{"compound": "orthorhombic BeSb2Si2", "space_group": "Cmc2_1, no. 36", "method": "r2SCAN+rVV10", "formation energy per atom [eV per atom]": 0.06}
{"compound": "CrB4", "space_group": "Pnnm", "method": "r2SCAN", "net spin moment [μB/atom]": 0.00}
{"compound": "hexagonal Co3Pd", "space_group": "P6_3/mmc, no. 194", "method": "r2SCAN", "K0 [GPa]": 204}
{"compound": "trigonal CaCo3Cu5", "space_group": "P3m1, no. 156", "method": "r2SCAN", "remark": "the magnetic order is undecided", "highest magnetic moment on any atom [μ_B]": 1.95, "saturation magnetisation μ_0M_s [T]": 0.53, "absolute DOS spin polarization at EF [%]": 32, "energy by which FM order is favored over the best competing order [meV per magnetic atom]": 0.0}
{"compound": "CrTiF8", "space_group": "P-1", "method": "PET-OMat, harmonic, on a structure that the potential relaxed and DFT didn't", "frequency of the softest zone-centre optic mode with a machine-learning interatomic potential (negative when imaginary) [cm⁻¹]": 65, "maximum phonon frequency at Γ from a machine-learned interatomic potential (no NAC) [cm⁻¹]": 778, "MLIP-predicted frequency of the softest cell-doubling mode (negative for an unstable mode) [cm⁻¹]": 16, "imaginary soft-mode frequency from an ML potential (most negative value, 0 if none) [cm⁻¹]": 0, "maximum phonon frequency (machine-learning potential) [cm⁻¹]": 792, "mean phonon frequency ⟨ω⟩ (MLIP) [cm⁻¹]": 310}
{"compound": "monoclinic As5Rh3W", "space_group": "P2_1/c, no. 14", "method": "r2SCAN+rVV10", "mass density [g/cm3]": 9.73, "E_hull (compound itself excluded from the hull) [meV atom⁻¹]": 123, "cohesive energy [eV per atom]": 4.96, "total density of states (TDOS) at EF [per eV per atom]": 0.36}
{"compound": "cubic Ir4Si3", "space_group": "Ia-3d, no. 230", "method": "r2SCAN", "net spin moment [μB/atom]": 0.00}
{"compound": "monoclinic Ca2O7Os2", "space_group": "C2, no. 5", "observed": "Ca2O7Os2 (Imma): volume 12.22 Å³/atom (diffraction)", "method": "r2SCAN", "mean atomic volume [A^3/atom]": 12.2}
{"compound": "orthorhombic GeO6RuTi", "space_group": "Pmn2_1, no. 31", "method": "r2SCAN", "mean atomic volume [A^3/atom]": 10.2}
{"compound": "orthorhombic Au3LaO6", "space_group": "Pmmn, no. 59", "method": "r2SCAN", "formation energy per atom [eV per atom]": -1.14}
{"compound": "monoclinic Hg2S4Se", "space_group": "C2, no. 5", "method": "r2SCAN", "relative mass taken up as O2 in the first step [%]": 5.3}
{"compound": "rhombohedral Ba3Ir2KNbO12", "space_group": "R3m, no. 160", "system": "(0001)-oriented surface", "method": "r2SCAN", "E_surf [J m-2]": 0.47}
{"compound": "MnFe8", "space_group": "I4/mmm", "system": "(100) surface", "method": "r2SCAN", "E_surf [J m-2]": 2.27}
{"compound": "cubic iridium monosilicide", "space_group": "P2_13, no. 198", "method": "r2SCAN", "K0 [GPa]": 271}
{"compound": "hexagonal Al2B6Sc", "space_group": "P6/mmm, no. 191", "method": "r2SCAN", "mass density [g/cm3]": 3.38, "E_hull (compound itself excluded from the hull) [meV atom⁻¹]": 39, "cohesive energy [eV per atom]": 5.70, "total density of states (TDOS) at EF [per eV per atom]": 0.18}
{"compound": "Ba2Zn5Mn2As2Te4Se2", "space_group": "P-4m2", "method": "r2SCAN+rVV10", "formation energy per atom [eV per atom]": -0.89}